| compound | space group | case | functional | remark | result | lab value |
|---|---|---|---|---|---|---|
| trigonal Ga1 Hg1 S1 Te1 | P-3m1, #164 | - | rVV10 | without LO-TO splitting | highest phonon wavenumber at q = 0 (without LO–TO splitting) 330 cm⁻¹ | - |
| rhombohedral Sn1 Te2 Zn1 | R3m, #160 | - | rev-vdW-DF2 | - | C44 7.24 GPa; isotropic Poisson ratio (VRH) 0.271 | - |
| cubic Al1 Ba1 H6 Na1 | F-43m, #216 | - | PBEsol | - | hole eff. mass (directional harmonic avg.) 0.665 m0; shear modulus (VRH average) 22.31 GPa; Young's modulus (Voigt–Reuss–Hill average) 54.83 GPa; C11 64.80 GPa; C12 18.15 GPa | - |
| wurtzite AlP | - | +1% (0001) biaxial strain | r²SCAN | - | average volume per atom 20.8 Å^3/atom | - |
| tetragonal ordered Hf0.5Ti1.5P | I4mm, #107 | - | PBEsol+SOC | - | N(E) within ~0.2 eV of EF 0.562 states/eV per atom | - |
| TlAt | Fm-3m | - | DD-r²SCANH | - | calculated VBM–CBM gap 2.67 eV | - |
| tetragonal Ba1 Li2 Te2 | I4/mmm, #139 | - | PBEsol+D3 | - | formation energy -1.39 eV atom⁻¹ | - |
| tetragonal In1 Lu1 N4 Sc2 | I4/mmm, #139 | - | r²SCAN | - | theoretical density 7.341 g cm⁻³; avg. NN distance rNN 2.297 Å; cell parameter a 4.624 Å; cell parameter along the c axis 9.220 Å; average distance from the Lu site to its 6 nearest neighbors 2.302 Å | - |
| rhombohedral Cd1 Se1 Te3 Zn3 | R3m, #160 | at a pressure of 4 GPa | r²SCAN | - | cell parameter a 4.230 Å; cell parameter along the c axis 41.41 Å; theoretical density 5.979 g cm⁻³; avg. NN distance rNN 2.542 Å; distance from zinc to the closest atom in its first coordination shell 2.404 Å; longest center-to-vertex distance in the Zn coordination polyhedron 2.590 Å | - |
| TiSn2 | I4/mcm | - | PET-MAD-S 1.6 (machine-learned potential) | doubtful | frequency of the lowest Γ-point optical mode (negative values denote imaginary frequencies) 51.96 cm⁻¹ | - |
| orthorhombic Al1 Cu1 Ni2 | Pmmm, #47 | - | RPA@r²SCAN | - | formation energy -0.33 eV atom⁻¹ | Al1 Cu1 Ni2 (alloy, Pm-3m): formation enthalpy -155.6 kJ/mol (high-temperature direct reaction calorimetry) |
| BaHfBi2 | R-3m | +2% biaxial strain in the (0001) plane, other dimensions held | PET-OMat-S (machine-learned potential) | without LO-TO splitting | highest phonon wavenumber at q = 0 (without LO–TO splitting) 116 cm⁻¹ | - |
| D019 YAl3 | P63/mmc | - | rSCAN | - | N(E) within ~0.2 eV of EF 0.313 states/eV per atom | - |
| B11 TiCu | - | +3% (110) biaxial strain | HSE06 | without LO-TO splitting | highest phonon wavenumber at q = 0 (without LO–TO splitting) 302 cm⁻¹ | - |
| Cu2MgTiS2Se2 | Fmm2 | - | r²SCAN | - | CBM effective mass 0.79 m0 | - |
| W2Mo2Si5Ge3 | I4mm | - | r²SCAN | - | N(E) within ~0.4 eV of EF 0.131 states/eV per atom; highest Gamma-point phonon wavenumber of the calculated cell 413.6 cm⁻¹; mixing energy relative to WMoGe4 and WMoSi4 in the P4/mmm structure 23.18 meV per atom | - |
| orthorhombic Mo3 Nb2 Ti1 | Cmmm, #65 | - | PET-OMat-S (machine-learned potential) | - | compression modulus 195 GPa | - |
| orthorhombic C4 Hf1 Si3 | Amm2, #38 | - | MVS | - | calculated VBM–CBM gap 1.38 eV | - |
| rhombohedral B2 Hf1 O6 Sr1 | R-3c, #167 | with the lattice vectors of BaB2HfO6 | PBEsol | without LO-TO splitting | highest phonon wavenumber at q = 0 (without LO–TO splitting) 1196 cm⁻¹ | - |
| Mo3S3Se2Te | Cm | - | r²SCAN+D3(BJ) | - | cell parameter a 16.94 Å; cell parameter along the b axis 3.275 Å; cell parameter along the c axis 6.784 Å; theoretical density 6.154 g cm⁻³; avg. NN distance rNN 2.460 Å; lattice angle β of the conventional cell 106.2 deg | - |
| HgPbF6 | R-3 | - | PBE0 | doubtful: it relaxed to a cell whose proportions differ from the given one's by over 8% | frequency of the lowest Γ-point optical mode (negative values denote imaginary frequencies) 67.86 cm⁻¹ | - |
| Al8P5Sb3 | Pm | +0.75% biaxial strain in the (010) plane | PBEsol+D3 | - | calculated lowest direct bandgap 0.369 eV | - |
| tetragonal In2 N4 Sc1 Y1 | I4/mmm, #139 | at a pressure of 4 GPa | PBEsol | without LO-TO splitting | highest phonon wavenumber at q = 0 (without LO–TO splitting) 498 cm⁻¹ | - |
| Hf2Zr4B3C | C2 | - | PBEsol | doubtful: it relaxed to a cell whose proportions differ from the given one's by over 8% | N(E) within ~0.4 eV of EF 0.621 states/eV per atom; shear modulus (VRH average) 83.27 GPa; Young's modulus (Voigt–Reuss–Hill average) 209.7 GPa; highest Gamma-point phonon wavenumber of the calculated cell 587.0 cm⁻¹; mixing energy relative to HfZr2C2 and HfZr2B2 in the Immm structure -0.523 meV per atom; isotropic Poisson ratio (VRH) 0.259 | - |
| WV3S8 | P-6m2 | on the lattice of WMo3S8 | HSE06+D3(BJ) | - | frequency of the lowest Γ-point optical mode (negative values denote imaginary frequencies) 23.13 cm⁻¹ | - |
| monoclinic Ag3 S2 Sb1 Te2 | C2, #5 | - | r²SCAN | doubtful: the gap is so narrow that the bands may be inverted | CBM effective mass 0.09 m0 | - |
| monoclinic Ag2 La1 Se4 Y1 | P2/m, #10 | - | r²SCAN | doubtful | hole eff. mass (directional harmonic avg.) 0.532 m0 | - |
| In4N2PAs | I-4 | +3% biaxial strain in the (001) plane | r²SCAN | - | cell parameter a 5.695 Å; cell parameter along the c axis 10.32 Å; theoretical density 5.885 g cm⁻³; avg. NN distance rNN 2.305 Å; distance from indium to the closest atom in its first coordination shell 2.204 Å; longest center-to-vertex distance in the In coordination polyhedron 2.211 Å | - |
| cubic Al1 Mo2 Ti1 | F-43m, #216 | - | MACE-MPA-0 (machine-learned potential) | without LO-TO splitting | highest phonon wavenumber at q = 0 (without LO–TO splitting) 340 cm⁻¹ | - |
| wurtzite InSb | P6_3mc, #186 | - | r²SCAN | - | average volume per atom 35.2 Å^3/atom | InSb (F-43m): volume 33.85 Å³/atom (diffraction) |
| orthorhombic F1 H2 K3 | Immm, #71 | at a pressure of 3 GPa | r²SCAN | - | longest center-to-vertex distance in the K coordination polyhedron 2.694 Å; ΔV/V0 -11.21 % | - |
| orthorhombic Au3 Se2 Ta1 Te2 | Cmm2, #35 | - | r²SCAN | - | CBM effective mass 0.25 m0 | - |